Simulation summary

According to optB88-vdW, face-centered cubic platinum has a bulk modulus of 247 GPa. In experiments on it, the bulk modulus is 288.4 GPa (extrapolated to 0 K).
At the HSE06@PBE level, GaAl3B2N6 (P3m1, trigonal) shows a computed smallest direct gap of 5.007 eV.
At the MACE-MPA-0 (machine-learned potential) level, Mo2Pt3 (P-3m1, trigonal) shows a lowest optical phonon at the zone centre (negative if imaginary) of -78.09 cm⁻¹.
According to PBE+D3(BJ), MoSSe (P-6m2, hexagonal) ((0001)-plane biaxial strain: +2%, cell clamped out of plane) has an energy relative to the unstrained cell of 10.81 meV/atom and a mean in-plane stress, positive in tension of 4.716 GPa.
According to GFN1-xTB (tight binding), Ga3AlO6 (Cm, monoclinic) (+3.6% [100] uniaxial strain) has a volume of 11.2 Å³/atom.
According to MACE-MPA-0 (machine-learned potential), K2SiO3 (Cmc21) has an energy of formation of -2.45 eV/atom. In experiments on K2SiO3 (phase not stated), the formation enthalpy is -1545.1 kJ/mol (298 K).
According to DFT (PBE), MoSnO4 (Cmmm) (+1.2% shear strain between [010] and [100]) has a mean distance to the nearest neighbour of 2.041 Å, a shortest distance from O to its first shell of neighbours of 2.005 Å and a longest distance from O to its first shell of neighbours of 2.092 Å.
According to HSE06@PBE, Sn2S3Se (Ima2, orthorhombic) has a computed band gap of 1.51 eV.